DFT results

Hf3MoIr2 (Cmmm) by PBEsol -> formation energy from the elements -0.7 eV atom⁻¹
MgHg3ZnTe5 (R3m) by HISS -> calculated lowest direct bandgap 0.912 eV, directionally averaged hole effective mass (harmonic mean) 0.169 m_e
Ag₉Li (P4/mmm, No. 123) by MACE-MPA-0 (machine-learned potential) -> lowest zone-centre optic mode frequency (negative when imaginary) 33.04 cm^-1
AgHg₂GaTe₄ (I4̄2m, No. 121), -2.4% biaxial strain in the (001) plane by r²SCAN+D3(BJ)-ATM+SOC -> V/N 32 Å^3/atom
monoclinic Cu2SiS3 (Cc), +3% biaxial strain in the (001) plane, other dimensions held by B3LYP -> calculated band-gap energy 2.6 eV [measured: unstrained Cu2SiS3 (Cc): band gap = 2.56 eV (powder)]
Rb₃TeF (Pm3̄m, No. 221), +1% biaxial strain in the (001) plane by mBJ -> calculated band-gap energy 3.9 eV
Ga₆As₅Sb (P3m1, No. 156) by GFN1-xTB (tight binding) (remark: without LO-TO splitting) -> highest phonon wavenumber at q = 0 (without LO–TO splitting) 246 cm^-1
SrPd2In (P63/mmc), +1% uniaxial strain along [11-20] by PET-OMat-S (machine-learned potential) -> energy relative to the unstrained structure 0.602 meV per atom, uniaxial stress (tension positive) 0.799 GPa
PdAu₂Zn₂ (R3̄m, No. 166), at 1.5 GPa by HSE06 -> lowest zone-centre optic mode frequency (negative when imaginary) 95.28 cm^-1
PdIn2 (Fm-3m) by r2SCAN -> V/N 22 Å^3/atom
K3BiSe4 (Cmmm) by r2SCAN -> GH 11.41 GPa, Hill Young's modulus EH 29.51 GPa, Hill-averaged Poisson ratio 0.294, longitudinal acoustic velocity (polycrystalline average) 3.057 km s⁻¹, polycrystalline transverse sound velocity 1.652 km s⁻¹, Debye temperature ΘD from the average sound velocity 173.1 K
CrRe3Fe2Al2 (Fmmm) by PBEsol -> V/N 13 Å^3/atom